- AuNiPt4 (space group P4/mmm): PET-OMat-S (machine-learned potential) volume 15.2 Å³ per atom
- PtCoGe4 (space group R-3m): r²SCAN volume 16.3 Å³ per atom
- AuN2Se (space group P-1): PET-OMat-S+D3(BJ) (machine-learned potential) (remark: doubtful: it relaxed to a cell whose proportions differ from the given one's by over 8%) volume 23.8 Å³ per atom
- InMgCa (space group P4/nmm): r²SCAN volume 27.9 Å³ per atom
- AgPd4Ca5 (space group P4/mmm): r²SCAN volume 22.2 Å³ per atom
- Al3PdCo2 (space group P4/mmm): r²SCAN volume 12.3 Å³ per atom
- YbCuBi (space group P63mc): GGA-PBEsol volume 22.3 Å³ per atom
- TiHf4C2N3 (space group Immm): SevenNet-l3i5 (machine-learned potential) volume 11.7 Å³ per atom
- CoRhHfSc (space group F-43m): MACE-MPA-0 (machine-learned potential) volume 16.4 Å³ per atom
- stannite Cu2ZnGeSe4 (space group I-42m): GGA-PBEsol volume 21.5 Å³ per atom; vs measured: volume = 21.73 Å³/atom (diffraction)
- SrAu2SnS4 (space group I222): GGA-PBEsol volume 24.5 Å³ per atom
- HgCd3Sn4S8 (space group P-3m1): GGA-PBEsol volume 23.8 Å³ per atom
- RuMoV (space group P4/nmm): r²SCAN volume 14.2 Å³ per atom
- BiNO4 (space group Aem2): MACE-MPA-0+D3(BJ) (machine-learned potential) volume 13.3 Å³ per atom
- ZrHfSe4 (space group P2/m): PET-MAD-S 1.6+D3(BJ) (machine-learned potential) volume 25.6 Å³ per atom
- CoSbP (space group P21/c): r²SCAN volume 16.2 Å³ per atom